Computed values

We ran PBEsol with spin–orbit coupling on TaCr2 [Fd-3m] and found that its plasma energy ħω_p is 3.7 eV, its rms Fermi velocity is 0.24 ×10⁶ m/s, its logarithmic moment ωln of the Eliashberg function is 22 meV, its ħω̄_2 is 26 meV, its electron-phonon coupling constant λ times mean square phonon energy is 510 meV² and its median phonon energy weighted by α²F(ω)/ω is 27 meV. When AlNi4Y [Cmmm] is calculated with r2SCAN, the plasma energy ħω_p is 4.0 eV, the rms Fermi velocity is 0.41 ×10⁶ m/s, the N(EF) for both spins is 0.49 per eV per atom, the Eliashberg coupling constant λ is 0.18, the transport EPC parameter is 0.19 and the phonon energy at 50% of the integrated transport EPC strength λtr is 18 meV. We ran r2SCAN on Hf [P63/mmc] and found that its plasma energy ħω_p is 4.4 eV, its rms Fermi velocity is 0.39 ×10⁶ m/s, its N(EF) for both spins is 1.12 per eV per atom, its Eliashberg coupling constant λ is 0.80, its transport EPC parameter is 0.88 and its phonon energy at 50% of the integrated transport EPC strength λtr is 12 meV. As measured, Hf (hcp, P63/mmc) has an electron–phonon coupling constant of 0.41 (by McMillan's formula, from Tc and Debye temperature with mu* = 0.17). We ran PBEsol with spin–orbit coupling on BiNa [P4/mmm] and found that its plasma energy ħω_p is 5.6 eV, its rms Fermi velocity is 1.02 ×10⁶ m/s, its N(EF) for both spins is 0.31 per eV per atom, its Eliashberg coupling constant λ is 0.47, its transport EPC parameter is 0.63 and its phonon energy at 50% of the integrated transport EPC strength λtr is 6.6 meV. Experiment gives BiNa (P4/mmm) an electron–phonon coupling constant of 0.62 (tetragonal, by McMillan's formula, heat capacity with McMillan formula). We ran PBEsol with spin–orbit coupling on CaLaSn2 [Amm2] and found that its ħω_p,a is 3.4 eV, its ωp (E ∥ b) is 1.5 eV and its plasma energy along the c axis is 2.1 eV. We ran r2SCAN on Ga3Pd2La [P6/mmm] and found that its ħω_p,a is 6.0 eV and its plasma energy along the c axis is 5.0 eV. When Ni6La6P17 [I-43m] is calculated with r2SCAN, the plasma energy ħω_p is 1.6 eV, the rms Fermi velocity is 0.29 ×10⁶ m/s, the logarithmic moment ωln of the Eliashberg function is 18 meV, the ħω̄_2 is 24 meV, the electron-phonon coupling constant λ times mean square phonon energy is 120 meV² and the median phonon energy weighted by α²F(ω)/ω is 16 meV. When ZnPtIrTi [I-4m2] is calculated with r2SCAN, the plasma energy ħω_p is 5.3 eV, the rms Fermi velocity is 0.69 ×10⁶ m/s, the logarithmic moment ωln of the Eliashberg function is 16 meV, the ħω̄_2 is 21 meV, the electron-phonon coupling constant λ times mean square phonon energy is 100 meV² and the median phonon energy weighted by α²F(ω)/ω is 16 meV. When Ti4GeC3 [P63/mmc] is calculated with r2SCAN, the plasma energy ħω_p is 3.8 eV, the rms Fermi velocity is 0.46 ×10⁶ m/s, the logarithmic moment ωln of the Eliashberg function is 34 meV, the ħω̄_2 is 46 meV, the electron-phonon coupling constant λ times mean square phonon energy is 610 meV² and the median phonon energy weighted by α²F(ω)/ω is 35 meV. When Ga3Er [Pm-3m] is calculated with r2SCAN, the plasma energy ħω_p is 7.4 eV, the rms Fermi velocity is 0.94 ×10⁶ m/s, the N(EF) for both spins is 0.44 per eV per atom, the Eliashberg coupling constant λ is 0.68, the transport EPC parameter is 0.68 and the phonon energy at 50% of the integrated transport EPC strength λtr is 12 meV. We ran r2SCAN on BaSn [Cmcm] and found that its ħω_p,a is 1.6 eV, its ωp (E ∥ b) is 0.77 eV and its plasma energy along the c axis is 2.2 eV. We ran r2SCAN on Al3Ir [P63/mmc] and found that its plasma energy ħω_p is 3.4 eV, its rms Fermi velocity is 0.54 ×10⁶ m/s, its N(EF) for both spins is 0.23 per eV per atom, its Eliashberg coupling constant λ is 0.59, its transport EPC parameter is 0.36 and its phonon energy at 50% of the integrated transport EPC strength λtr is 14 meV. We ran r2SCAN on Ta2Te [P4/nmm] and found that its ħω_p,a is 2.6 eV and its plasma energy along the c axis is 1.3 eV. When AgZr2 [I4/mmm] is calculated with r2SCAN, the plasma energy ħω_p is 3.9 eV, the rms Fermi velocity is 0.48 ×10⁶ m/s, the N(EF) for both spins is 0.52 per eV per atom, the Eliashberg coupling constant λ is 0.35, the transport EPC parameter is 0.35 and the phonon energy at 50% of the integrated transport EPC strength λtr is 11 meV. We ran PBEsol with spin–orbit coupling on MoTaN [P4/nmm] and found that its plasma energy ħω_p is 5.5 eV, its rms Fermi velocity is 0.80 ×10⁶ m/s, its N(EF) for both spins is 0.22 per eV per atom, its Eliashberg coupling constant λ is 0.38, its transport EPC parameter is 0.54 and its phonon energy at 50% of the integrated transport EPC strength λtr is 18 meV. We ran r2SCAN on BaMg2Au2 [I4/mmm] and found that its plasma energy ħω_p is 4.7 eV, its rms Fermi velocity is 0.72 ×10⁶ m/s, its logarithmic moment ωln of the Eliashberg function is 9.0 meV, its ħω̄_2 is 14 meV, its electron-phonon coupling constant λ times mean square phonon energy is 57 meV² and its median phonon energy weighted by α²F(ω)/ω is 8.0 meV. When NiYSi3 [Cmmm] is calculated with r2SCAN, the plasma energy ħω_p is 4.2 eV, the rms Fermi velocity is 0.69 ×10⁶ m/s, the logarithmic moment ωln of the Eliashberg function is 19 meV, the ħω̄_2 is 23 meV, the electron-phonon coupling constant λ times mean square phonon energy is 260 meV² and the median phonon energy weighted by α²F(ω)/ω is 18 meV. We ran r2SCAN on Au2AgCu [P4/mmm] and found that its plasma energy ħω_p is 8.5 eV, its rms Fermi velocity is 1.28 ×10⁶ m/s, its logarithmic moment ωln of the Eliashberg function is 9.7 meV, its ħω̄_2 is 12 meV, its electron-phonon coupling constant λ times mean square phonon energy is 29 meV² and its median phonon energy weighted by α²F(ω)/ω is 9.9 meV. When kotulskite (PdTe) [P63/mmc] is calculated with PBEsol with spin–orbit coupling, the plasma energy ħω_p is 5.5 eV, the rms Fermi velocity is 0.59 ×10⁶ m/s, the logarithmic moment ωln of the Eliashberg function is 9.7 meV, the ħω̄_2 is 11 meV, the electron-phonon coupling constant λ times mean square phonon energy is 92 meV² and the median phonon energy weighted by α²F(ω)/ω is 9.7 meV. We ran r2SCAN on ZrNiAl-type AlPdY and found that its plasma energy ħω_p is 4.3 eV, its rms Fermi velocity is 0.45 ×10⁶ m/s, its N(EF) for both spins is 0.68 per eV per atom, its Eliashberg coupling constant λ is 0.51, its transport EPC parameter is 0.56 and its phonon energy at 50% of the integrated transport EPC strength λtr is 14 meV. We ran r2SCAN on BiLa5Te4 [I4/mmm] and found that its plasma energy ħω_p is 4.2 eV, its rms Fermi velocity is 0.63 ×10⁶ m/s, its logarithmic moment ωln of the Eliashberg function is 9.4 meV, its ħω̄_2 is 11 meV, its electron-phonon coupling constant λ times mean square phonon energy is 41 meV² and its median phonon energy weighted by α²F(ω)/ω is 9.4 meV. We ran PBEsol with spin–orbit coupling on Ti2HfN3 [Immm] and found that its plasma energy ħω_p is 7.1 eV, its rms Fermi velocity is 0.72 ×10⁶ m/s, its logarithmic moment ωln of the Eliashberg function is 30 meV, its ħω̄_2 is 39 meV, its electron-phonon coupling constant λ times mean square phonon energy is 1000 meV² and its median phonon energy weighted by α²F(ω)/ω is 27 meV. When Ru2Ba2As2N [C2/m] is calculated with r2SCAN, the plasma energy ħω_p is 2.4 eV, the rms Fermi velocity is 0.33 ×10⁶ m/s, the N(EF) for both spins is 0.45 per eV per atom, the Eliashberg coupling constant λ is 0.47, the transport EPC parameter is 0.46 and the phonon energy at 50% of the integrated transport EPC strength λtr is 16 meV. We ran r2SCAN on Ta3AlC2 [P63/mmc] and found that its plasma energy ħω_p is 1.7 eV, its rms Fermi velocity is 0.48 ×10⁶ m/s, its logarithmic moment ωln of the Eliashberg function is 23 meV, its ħω̄_2 is 39 meV, its electron-phonon coupling constant λ times mean square phonon energy is 110 meV² and its median phonon energy weighted by α²F(ω)/ω is 18 meV.